First-principles data

compound, symmetry, system, functional, remark, result, experiment
B2 ScAg, Pm-3m, -, PBEsol, -, heat of formation -0.31 eV atom⁻¹, formation enthalpy = -52.5 kJ/mol
orthorhombic Ca6Pd5, #71, -, r2SCAN-L, -, volume per atom 23.8 Å^3/atom, -
trigonal GeSi3O8, #154, -, HSE06, -, magnetic moment 0.00 μB/atom, -
tetragonal BaOTe, #129, spin polarization neglected, r²SCAN, -, crystal density 5.70 g cm⁻³; atomisation energy per atom 4.11 eV atom⁻¹, -
La2O2Te, I4/mmm, -, r2SCAN+rVV10, -, computed band gap 2.46 eV, -
tetragonal AgZn2InS4, #82, -, HSE06, -, computed minimum vertical gap between the valence and conduction bands 2.14 eV, -
double perovskite Ba2MnMoO6, -, -, r2SCAN+U, -, volume per atom 13.8 Å^3/atom, volume = 13.69 Å³/atom (diffraction)
monoclinic Cs2AsTe3, #14, -, r2SCAN+rVV10, -, magnetic moment 0.00 μB/atom, -
rhombohedral LuBi3O6, #148, -, r2SCANh, -, volume per atom 16.9 Å^3/atom, -
rhombohedral LiGdTe2, #166, -, r²SCAN, the magnetic order is undecided, "maximum atomic magnetic moment μ_max 7.02 μ_B; magnetisation μ0M 0.69 T; lowest energy among non-FM spin configurations, referenced to FM -1 meV per magnetic atom", -
NaNdTiO4, P4/nmm, -, HSE06, 4f moments left out, magnetic moment 0.00 μB/atom, -
trigonal Bi15Mg32AsO72, #143, -, r²SCAN, -, computed band gap 1.85 eV, -
triclinic Li6Be3(BO3)4, #2, -, r²SCAN, -, magnetic moment 0.00 μB/atom, -
cubic Mo24ZnSi7, #204, -, r²SCAN, -, bulk modulus B 263 GPa, -
tetragonal AgZn2InTe4, #121, -, "HSE06 with spin-orbit coupling where it matters, at 300 K", -, density of states effective mass of holes calculated with the HSE06 hybrid functional 0.40 m₀, -
monoclinic Ti2NbC2 (10-1) surface, #15, -, the study of adsorption in HSE06 (starting from r2SCAN's structures), -, chlorine adsorption energy calculated with the HSE06 hybrid functional -2.678 eV, -